First-principles data

compound; symmetry; functional; remark; V/N [Å^3/atom]; observed
B2 RuAl; #221; MACE-MPA-0 (machine-learned potential); -; 13.6; volume = 13.39 Å³/atom (diffraction)
SnGeCSi5; #38; GFN1-xTB (tight binding); doubtful: it relaxed to a cell whose proportions differ from the given one's by over 8%; 19.8; -
calcite-type zinc carbonate; -; DFT-PBEsol; -; 9.3; volume = 9.39 Å³/atom (diffraction)
C14 HfAl2; P63/mmc; r2SCAN+D3(BJ); -; 16.8; -